First-principles data

Formula & Symmetry & System & Theory & Remark & Result & experimental value \\
\hline
rocksalt BaSe & - & +1.5% biaxial strain in the (001) plane, other dimensions held & GGA-PBEsol & without LO-TO splitting & top zone-centre optical mode 111 cm^-1 & unstrained BaSe (Fm-3m): highest zone-centre phonon = 100 cm⁻¹ (infrared reflection TO mode) \\
hexagonal YScO3 & P6_3/mmc & +3% biaxial strain in the (0001) plane, other dimensions held & PET-OMat-S+D3(BJ) (machine-learned potential) & - & energy relative to the unstrained structure 26.75 meV/atom; average in-plane stress (tensile positive) 9.832 GPa & - \\
Ga3Al3As5Sb & P3m1 & -2% biaxial strain in the (0001) plane & HSE & - & calculated Eg (direct) 0.754 eV & - \\
monoclinic Na2CuVF6 & P2_1/c & - & PBE+U & - & cell length a 6.545 angstrom; length of lattice vector b 6.578 angstrom; c 9.462 angstrom; β (conventional cell) 131.1 degrees & - \\
tetragonal Fe5B2Sn & I4/mcm & - & r²SCAN & - & calculated bandgap 0.00 eV & - \\
cubic RbAlO2 & Fd-3m & - & PW91 & - & calculated Eg (direct) 3.366 eV & - \\
β-Si3N4 & P63/m & started as P63 & GGA-PBEsol & - & mean atomic volume 10.5 A^3/atom & volume = 10.42 Å³/atom (diffraction) \\
MgZnO2 & Pmc21 & +1% uniaxial strain along [100] & GGA-PBEsol & - & lowest Γ-point phonon frequency excluding acoustic modes (imaginary reported as negative) 97.62 cm^-1 & - \\
MgZnGa4O8 & F-43m & - & SevenNet-0 (machine-learned potential) & - & VRH shear modulus G 64.03 GPa; Hill-averaged Young's modulus 169.6 GPa; elastic constant C11 209.8 GPa; elastic constant C12 136.2 GPa; elastic constant C44 92.83 GPa; Hill-averaged Poisson ratio 0.324 & - \\
rhombohedral In2AlGaS6 & R3 & - & GGA-PBEsol & - & electron effective mass 0.11 m0 & - \\
orthorhombic KLaTi2O6 & Amm2 & +1.2% shear strain between [001] and [100] & PBE+U & doubtful & mh* (harmonic average over directions) 1.270 m0 & - \\
trigonal NbBiCl & P3m1 & - & r²SCAN & - & calculated bandgap 0.00 eV & - \\